DFT results

La₂NiSiO₆ (P4/mmm), under 9 GPa
functional: r²SCAN
remark: not the ground state
net spin moment: 0.17 Bohr magnetons per atom

rock-salt potassium chloride, under 4 GPa
functional: optB88-vdW
volume: 26.8 Å³/atom
lab value: KCl (Fm-3m) at ambient pressure: volume = 31.15 Å³/atom (diffraction)

Sn₂Si₃Ge₅ (R3m), under uniaxial strain of -4.5% in the [1-100] direction
functional: GFN1-xTB (tight binding)
ΔE vs. the undeformed cell: 11.55 meV/atom
uniaxial stress (tension positive): -3.137 GPa

FePdSi₄ (R-3m), (0001) in-plane biaxial strain of -1.5%
functional: PET-OMAD-S (machine-learned potential)
volume: 13.9 Å³/atom

SiGe (Pmma), shear strain of +3.6% between the [010] and [100] directions
functional: Tersoff (force field)
lowest zone-center optical phonon frequency (negative if imaginary): 179.0 cm⁻¹

LiLa₄AuO₈ (Cmmm), under uniaxial strain of +4.5% in the [001] direction
functional: r2SCAN+D3(BJ)
volume: 14.9 Å³/atom
lab value: unstrained LiLa4AuO8 (Cmmm): volume = 14.80 Å³/atom (diffraction)

Zr₃N₂ (R-3m)
functional: GGA-PBE
theoretical density: 6.851 g cm⁻³
mean distance to the closest neighbouring atom: 2.294 Å
a: 3.272 Å
unit cell dimension c: 23.65 Å
average Zr-site bond length (first coordination sphere): 2.299 Å

BaSrHf2O6 (P4/mmm), +1% biaxial strain in the (100) plane
functional: GLLB-SC
electron effective mass m*: 0.56 m₀

Hf5ZrN6 (P-6m2)
functional: r²SCAN
a: 3.142 Å
unit cell dimension c: 16.28 Å
theoretical density: 12.73 g cm⁻³
mean distance to the closest neighbouring atom: 2.260 Å
minimum distance from N to its nearest neighbors: 2.251 Å
longest center-to-vertex distance in the N coordination polyhedron: 2.290 Å

WTi₃O₈ (C222), (010) in-plane biaxial strain of +3%
functional: GGA-PBEsol
net spin moment: 0.05 Bohr magnetons per atom

Cd₃HgS₃Se (P3m1)
functional: revPBE
remark: doubtful: the gap is so narrow that the bands may be inverted
electron effective mass m*: 0.05 m₀

Zr₄Cr₄Si₅P₂ (I4/mmm)
functional: GGA-PBE
net spin moment: 0.00 Bohr magnetons per atom

Mn3Co6Ga2Si (I4/mmm), -1% biaxial strain in the (001) plane
functional: MACE-MPA-0 (machine-learned potential)
volume: 11.5 Å³/atom

Na₂Ti₇Cr₂O₁₉ (C2/m)
functional: PBE+U
net spin moment: 0.13 Bohr magnetons per atom

beta-FeB (Pnma), no spin
functional: r²SCAN
DOS within ~0.2 eV of EF: 0.910 states/eV per atom

monoclinic hafnia (P2₁/c)
functional: SCAN
theoretical energy gap: 4.49 eV
lab value: band gap = 5.7 eV (monoclinic)

TaWS4 (P-6m2), +1.5% biaxial strain in the (0001) plane
functional: r2SCAN+D3(BJ)
perpendicular strain ε⊥ along the (0001) normal: -0.419 %

cubic gallium(III) arsenide
functional: HSE06@PBE
theoretical energy gap: 0.85 eV
lab value: band gap = 1.4 eV (cubic, 298 K)

In₂Ga₃As₅ (I-4m2)
functional: MACE-MPA-0 (machine-learned potential)
remark: without LO-TO splitting
highest-frequency Γ mode without LO–TO splitting: 243 cm⁻¹
lab value: In0.4Ga0.6As (alloy, F-43m): highest zone-centre phonon = 260 cm⁻¹ (far-infrared reflectivity)

WVS₃Te (P3m1)
functional: r²SCAN
remark: doubtful: it includes the strain energy of another functional's geometry
formation energy from the elements: -0.71 eV per atom

YScIn2N4 (Cm), +4.5% shear strain between [001] and [010]
functional: GGA-PBEsol
remark: doubtful
reciprocal of the direction-averaged inverse hole effective mass: 0.552 m₀

Sr₂PbTiO₆ (Amm2)
functional: LDA
remark: doubtful
reciprocal of the direction-averaged inverse hole effective mass: 0.951 m₀

cubic BaTiO3 (Pm-3m), at 4 GPa, started as Pm-3m
functional: HSEsol
theoretical energy gap: 3.23 eV
lab value: BaTiO3 (Pm-3m) at ambient pressure: band gap = 3.41 eV (thermal gap from high-temperature equilibrium conductivity (above 600 C), conductivity minimum vs PO2)

C₃Si₅ (R3m)
functional: GGA-PBEsol
remark: doubtful: it includes the strain energy of another functional's geometry
formation energy from the elements: 0.20 eV per atom